Calculated properties

When WPtS3Se [P3m1] is calculated with vdW-DF3-opt2, the density of electronic states g(E) within roughly 0.2 eV on either side of the Fermi level is 0.162 states/eV per atom.
We ran GW (G₀W₀@r2SCAN) on La2PbI2 [R-3m] and found that its calculated lowest direct bandgap is 0.900 eV and its median energy of optical excitations is 2.442 eV.
We ran r2SCAN on LaMnTiPb2 [I-4m2] (remark: not the ground state; doubtful) and found that its magnetic moment per atom is 0.44 Bohr magnetons per atom.
When MgSc2Se2Te2 [C2] is calculated with PET-MAD-S 1.6 (machine-learned potential), the incompressibility is 23 GPa.
When KMgSbBr2Cl4 [C2] is calculated with r2SCAN (remark: doubtful), the harmonic average of the effective mass of holes over crystal directions is 2.834 m_0.
We ran r2SCAN on CdO [P63mc] (remark: doubtful: the gap is so narrow that the bands may be crossed or inverted) and found that its calculated bandgap energy is 0.09 eV. Experimentally, CdO (Fm-3m) has an optical gap of 2.3 eV.
We ran r2SCAN+D3(BJ)-ATM on C6H7N3OS [P2_1/c] (at 3 GPa) and found that its average volume per atom is 8.9 Å3/atom. In the lab, C6H7N3OS (P21/c) at ambient pressure shows a volume of 10.88 Å³/atom (293 K, diffraction).
When GeGaBiSe [P3m1] is calculated with r2SCAN+D3(BJ) (remark: doubtful), the harmonic average of the effective mass of holes over crystal directions is 0.355 m_0.
When WMo2S6 [P-6m2] is calculated with LDA, the average volume per atom is 17.4 Å3/atom.
We ran HSE06 on Ag2CdSiSe3Te [Cm] and found that its calculated lowest direct bandgap is 1.276 eV and its harmonic average of the effective mass of holes over crystal directions is 0.820 m_0.
We ran MACE-MPA-0 (machine-learned potential) on ZrNiSi3 [P2/m] and found that its average volume per atom is 15.3 Å3/atom.
When Zn3S2Se [P63mc] (at 8 GPa) is calculated with HSE06, the calculated lowest direct bandgap is 3.228 eV.
We ran r2SCAN on Hf8NiCo3 [P4/mmm] (+1.5% biaxial strain in the (001) plane) and found that its magnetic moment per atom is 0.25 Bohr magnetons per atom.
We ran AM05 on CuPdAu7 [P-31m] and found that its density of electronic states g(E) within roughly 0.4 eV on either side of the Fermi level is 0.360 states/eV per atom.
We ran PET-MAD-S 1.6 (machine-learned potential) on NaLiRaSnSe4 [I-4] (-2.4% biaxial strain in the (001) plane, other dimensions held) and found that its E(ε) − E(0) is 8.937 meV atom⁻¹ and its average in-plane normal stress (+ tensile, − compressive) is -2.119 GPa.
We ran r2SCAN on Ag5Ni3 [Amm2] and found that its enthalpy of formation is 0.18 eV/atom.